TlAlBr$_4$ (Pnna) / r2SCAN+rVV10 / Tl-s weight at the VB edge 21 %
K$_2$MgSn (P6$_3$/mmc) / PBE / density 2.43 g/cm^3 / energy relative to the most stable decomposition products 6 meV atom⁻¹ / cohesive energy (E$_{coh}$) 1.77 eV/atom / Fermi-level density of states 0.02 per eV per atom
CoF$_3$ (cobalt trifluoride) (Ibam) / r2SCAN+U / enthalpy of formation -2.1 eV/atom; vs expt.: CoF3 (R-3c): formation enthalpy -193.8 kcal/mol, or -2.101 eV/atom (298 K)
V$_4$CoGe$_3$ (P$\bar{3}$1m) / PBEsol / average volume per atom 13 Å³/atom
NbCl$_4$ (niobium tetrachloride) (Immm) / PBE / enthalpy of formation -1.3 eV/atom; vs expt.: NbCl4 (C2/m): formation enthalpy -694.5 kJ/mol (298 K)
CsClO$_3$ (cesium chlorate) (P2$_1$3) / PBE / enthalpy of formation -0.7 eV/atom; vs expt.: CsClO3 (R3m): formation enthalpy -412 kJ/mol (at 298 K)
Y$_2$ZrBe$_4$S (R$\bar{3}$m) / r2SCAN / enthalpy of formation -0.7 eV/atom
SrNbO$_2$N (strontium niobium oxynitride) (Pmc2$_1$) / r2SCANh / average volume per atom 13 Å³/atom
BiCdO2I (P4mm) / HSE06 / calculated VBM–CBM gap 2.6 eV; vs expt.: BiCdO2I (alloy, I4/mmm): band gap 2.52 eV (nanostructure, optical absorption edge)
CsY$_2$F$_7$ (Cmmm) / r2SCAN / enthalpy of formation -4.2 eV/atom
NaLiTa$_2$O$_6$ (Immm) / PBEsol / calculated VBM–CBM gap 2.8 eV
wolframite indium tantalate / r2SCANh / average volume per atom 12 Å³/atom; vs expt.: volume 11.98 Å³/atom (diffraction)
Ti4KCO4 (R-3m, #166), no spin / r2SCAN / density 4.70 g/cm^3 / cohesive energy (E$_{coh}$) 6.15 eV/atom / Fermi-level density of states 0.638 per eV per atom
Ba$_2$MgAs$_2$O$_6$ (R$\bar{3}$m) / r2SCAN+rVV10 / net magnetic moment μ 0.0 μ_B/atom
Zr$_2$Br$_3$Cl (Pm), gap: HSE06, wavelength: 589, thickness: 500 / r2SCAN+rVV10 with independent particles and HSE06's gap / spread of the absorption onset energy E$_{onset}$ between polarisations 0.99 eV / α(589 nm) 17.21 per μm / theoretical maximum solar cell efficiency for a film 500 nm thick 12.8 % / ε$_∞$ (IPA) 9.54
ZrH (Pm-3) / r2SCAN, from the Fermi surface / ⟨ω$_p$⟩ 1.76 eV
Mo$_3$GeSi$_5$ (I4mm) / r2SCAN / density 6.78 g/cm^3 / energy relative to the most stable decomposition products 20 meV atom⁻¹ / cohesive energy (E$_{coh}$) 5.30 eV/atom / Fermi-level density of states 0.07 per eV per atom
costibite CoSbS (Pmn21) / r2SCAN+rVV10 / average volume per atom 17 Å³/atom; vs expt.: volume 17.15 Å³/atom (diffraction)
SnCl$_2$ (stannous chloride) (Cm) / r2SCAN+rVV10 / average volume per atom 26 Å³/atom; vs expt.: SnCl2 (Pnma): volume 26.49 Å³/atom (diffraction)
rutile cobalt(II) fluoride, element: Co / PBEsol+U+V / mean U_LR 7.14 eV / mean linear-response V (metal–ligand) 1.01 eV / d-state share of the valence band edge calculated with PBEsol+U+V 44 %
LaNiZn (P$\bar{6}$2m) / r2SCAN / density 7.38 g/cm^3 / energy relative to the most stable decomposition products 7 meV atom⁻¹ / cohesive energy (E$_{coh}$) 3.70 eV/atom / Fermi-level density of states 0.70 per eV per atom
Hf$_3$Sb (Pm$\bar{3}$n) / PBE / enthalpy of formation -0.2 eV/atom
Rb$_2$KCdF$_5$ (P4/mmm) / PBE0 / net magnetic moment μ 0.0 μ_B/atom
CoMnO$_4$ (C2/c) / r2SCAN+U / maximum local magnetic moment 2.64 Bohr magnetons / μ$_{0M}$ 0.00 T / E(lowest non-FM order) − E(FM) -4.5 meV per magnetic atom
Hg3AlBr4 (P-1) / r2SCAN+D4 / net magnetic moment μ 0.0 μ_B/atom
wurtz-stannite AgCd$_2$GaS$_4$ / HSE06 / calculated minimum direct energy gap 2.22 eV; vs expt.: band gap 2.15 eV (300 K)
Zr$_5$RhSb$_3$ (P6$_3$/mcm) / PBE / density 8.00 g/cm^3 / energy relative to the most stable decomposition products 23 meV atom⁻¹ / cohesive energy (E$_{coh}$) 5.72 eV/atom / Fermi-level density of states 0.93 per eV per atom
LiCuO2 (I41/a) / HSEsol / calculated VBM–CBM gap 2.1 eV
MgCdF$_4$ (I4$_1$/a) / r2SCAN / net magnetic moment μ 0.0 μ_B/atom
tetragonal CePd2Sn2 (P4/nmm) / r2SCAN / maximum local magnetic moment 1.06 Bohr magnetons / μ$_{0M}$ 0.00 T / magnitude of the spin polarization at the Fermi level 0.0 % / E(lowest non-FM order) − E(FM) -5 meV per magnetic atom
Mn$_2$Mo$_3$O$_8$ (R3m) / r2SCAN+U / density 5.63 g/cm^3 / energy relative to the most stable decomposition products 158 meV atom⁻¹; vs expt.: Mn2Mo3O8 (P63mc): density 5.75 g/cm³ (pycnometry)
BiMnS$_2$I (R3m) / r2SCAN+rVV10 / average volume per atom 26 Å³/atom